GGA-PBEsol gives PtNiGeSi in P4mm a N(E) within ~0.2 eV of E_F of 0.271 states/eV per atom, an average electron speed at the Fermi level of 6.037 10⁵ m/s, a polycrystalline shear modulus in the Voigt-Reuss-Hill approximation of 57.72 GPa, an E_Hill of 155.9 GPa, an elastic constant C11 of 197.7 GPa and an elastic constant C12 of 167.2 GPa.
DFT-LDA gives Co in Fm-3m a N(E) within ~0.2 eV of E_F of 1.132 states/eV per atom, an average electron speed at the Fermi level of 3.778 10⁵ m/s, a spin polarisation of the electronic states near the Fermi level of -73.26 % and a maximum local spin moment of 1.657 μB. In experiments on Co (cubic close-packed (fcc), nanocrystalline, Fm-3m), the ordered moment is 1.8 μB (film, 21.6 nm, for Co, 300 K, SQUID magnetometry).
GGA-PBE predicts that ordered CdS0.5Se0.5 in R-3m (remark: doubtful) has a N(E) within ~0.2 eV of E_F of 0.107 states/eV per atom.
r²SCAN predicts that ordered W0.8Mo0.2 in Fmmm has a N(E) within ~0.2 eV of E_F of 0.417 states/eV per atom.
GGA-PBE gives the (010) facet of MgSb2 in P21/m (4.0 Å thick film) a N(E) within ~0.2 eV of E_F of 0.426 states/eV per atom.
RPBE+D3 gives AsGaInN in P3m1 a N(E) within ~0.2 eV of E_F of 0.294 states/eV per atom.
GGA-PBE predicts that a (100)-oriented slab of Ge2Si4W3 (film thickness ca. 12 Å, Miller indices {112} in the underlying tetragonal lattice, V substitution at the outermost Si positions) has a N(E) within ~0.2 eV of E_F of 0.468 states/eV per atom.
r²SCAN predicts that Al5Co2 in C2/m has a N(E) within ~0.2 eV of E_F of 0.378 states/eV per atom.
GGA-PBEsol gives the (100) facet of CuO2Sn in P4/nmm (5.7 Å thick film) a N(E) within ~0.2 eV of E_F of 0.402 states/eV per atom.
DFT-LDA predicts that a 2D sheet of CoIP in Pca21 (1L) has a N(E) within ~0.2 eV of E_F of 0.587 states/eV per atom.
r²SCAN+rVV10 predicts that the (010) facet of HfNTi in Cmmm (14.9 Å thick film) has a N(E) within ~0.2 eV of E_F of 0.699 states/eV per atom.
GGA-PBE predicts that the (001) facet of tetragonal Si2W (3.9 Å thick film) has a N(E) within ~0.2 eV of E_F of 1.070 states/eV per atom.